[DFT-LDA] HfOI2 in R3m, at 1.5 GPa: calculated smallest direct gap = 0.894 eV
[DFT (PBEsol)] AgGaTeS in I2_12_12_1 (remark: doubtful): hole mass (harmonic mean over directions) = 0.169 m_e
[AM05] V2GaSi in P6_3/mmc: calculated band gap = 0.00 eV
[DFT (r2SCAN)] AlSb in F-43m (remark: without LO-TO splitting): highest zone-center phonon = 314 cm⁻¹; vs measured: highest zone-centre phonon 319 cm⁻¹ (infrared reststrahlen reflectivity)
[DFT (PBEsol)] MnFe3Ni12 in P4/mmm, constrained to the MnPd3Ni12 lattice: bulk modulus = 161 GPa
[DFT (PBEsol)] MgPbMn2Te4 in R3m (remark: not the ground state): formation energy = -0.14 eV per atom
[MS1] CsCl-type IrAl, +3% [110] uniaxial strain, lateral dimensions fixed (remark: doubtful): density of states within about 0.2 eV of the Fermi level = 0.361 states/eV per atom, mean Fermi velocity = 3.746 10⁵ m/s
[DFT (r2SCAN)] Sc2Rh4PbAl in P4/mmm: volume = 16.0 Å³ per atom
[PBE0] C3H5ClN2Se in P2_1/c: calculated smallest direct gap = 5.962 eV
[MACE-MPA-0 (machine-learned potential)] Pb2Sn2SeS3 in Cmmm, uniaxial strain ε = +0.5% along [001]: volume = 26.9 Å³ per atom
[DFT (PBEsol)] Mg2Co2CuO5 in Amm2 (remark: doubtful: it relaxed to a cell whose proportions differ from the given one's by over 8%): magnetic moment = 0.37 μB per atom
[DFT (PBEsol)] MgMnCu2N in P4/mmm (remark: not the ground state): magnetic moment = 0.49 μB per atom
[TPSSh] Mg6Te5Se in C2/m, uniaxial strain ε = -1.2% along [010]: calculated smallest direct gap = 1.350 eV
[hybrid DFT (HSE06)] Ti2CrN in P63/mmc: calculated band gap = 0.00 eV
[DFT (PBEsol)] Re2IrNi3Ga2 in P-4m2: density = 14.36 g/cm³, mean distance to the nearest neighbour = 2.564 Å, lattice constant a = 3.740 Å, lattice constant c = 7.280 Å, mean distance from the Re site to its 12 nearest neighbours = 2.622 Å
[hybrid DFT (HSE06)] Rb2Sn2PBi in P3m1 (remark: doubtful: the gap is so narrow that the bands may be crossed or inverted): calculated band gap = 0.05 eV